First-principles data

Calculations on InGaMgO4 (space group R3m) (+1.5% (0001) biaxial strain) with PBEsol yield a cell length a of 3.395 Å, a unit-cell parameter c of 24.95 Å, a crystal density of 5.455 g/cm^3, a nearest-neighbor distance averaged over all atoms of 1.990 Å, a shortest bond length from In to its first coordination sphere of 2.202 Å and a longest In–X distance (X = first-shell neighbor) of 2.230 Å.

With PBEsol, we obtain for ScInAl2O6 (space group P-3m1) (under 6 GPa pressure) a cell length a of 3.210 Å, a unit-cell parameter c of 11.59 Å, a crystal density of 4.974 g/cm^3, a nearest-neighbor distance averaged over all atoms of 1.906 Å, a shortest bond length from In to its first coordination sphere of 2.152 Å and a longest In–X distance (X = first-shell neighbor) of 2.152 Å.

Calculations on Hf5Ga3 (space group P63/mcm) (+2.4% biaxial strain in the (0001) plane) with r2SCAN yield a cell length a of 8.134 Å, a unit-cell parameter c of 5.593 Å, a crystal density of 11.42 g/cm^3, a nearest-neighbor distance averaged over all atoms of 2.781 Å, a shortest bond length from Ga to its first coordination sphere of 2.775 Å and a longest Ga–X distance (X = first-shell neighbor) of 3.319 Å. In experiments on unstrained Hf5Ga3 (P63/mcm), a = 7.962, c = 5.677 Å (diffraction).

Calculations on iron selenide (space group P63/mmc) ([1-100] axis strained uniaxially by -1.5%) with PBEsol yield a cell length a of 3.693 Å, a unit-cell parameter c of 4.918 Å, a crystal density of 7.624 g/cm^3, a nearest-neighbor distance averaged over all atoms of 2.458 Å, a shortest bond length from Fe to its first coordination sphere of 2.458 Å and a longest Fe–X distance (X = first-shell neighbor) of 2.479 Å. Measurements on unstrained FeSe (NiAs type (B8), P63/mmc) find a = 3.63, c = 5.92 Å. Measurements on unstrained FeSe (hexagonal, P63/mmc) find a density of 6.7 g/cm³ (298 K).